V2TaMoO8 (Cmmm), -2.25% uniaxial strain along [100] by DFT (PBE) -> average volume per atom 10.9 Å^3/atom
MnCrB$_8$ (C2/m, no. 12) by MACE-MPA-0 (machine-learned potential) -> average volume per atom 7.5 Å^3/atom
InBAsSb (Pmm2, no. 25) by PBE+D4 -> E$_f$ 0.32 eV atom⁻¹
Sr2TiSnO6 (I4/m), -0.75% uniaxial strain along [001] by DFT-LDA (remark: doubtful) -> hole effective mass (harmonic mean over directions) 1.764 mₑ
ZnO, free-standing 2D crystal, strained +1.5% along both in-plane axes by DFT (r2SCAN) -> calculated bandgap energy 1.13 eV
Sn$_2$Cd$_3$Pt$_3$ (Pmm2, no. 25), (001) plane strained biaxially by +2% by DFT (PBE) -> average volume per atom 21.4 Å^3/atom
cubic PbZrO3 (Pm-3m) by DFT (PBE) -> E$_f$ -2.44 eV atom⁻¹
rock-salt YS by PET-MAD-S 1.6 (machine-learned potential) -> average volume per atom 21.2 Å^3/atom [experiment: volume 20.65 Å³/atom (diffraction)]